Calculated properties

WC gives rock-salt LuS [Fm-3m, cubic] a cell volume per atom of 18.8 Å3/atom. Measurements on it find a volume of 18.82 Å³/atom (diffraction).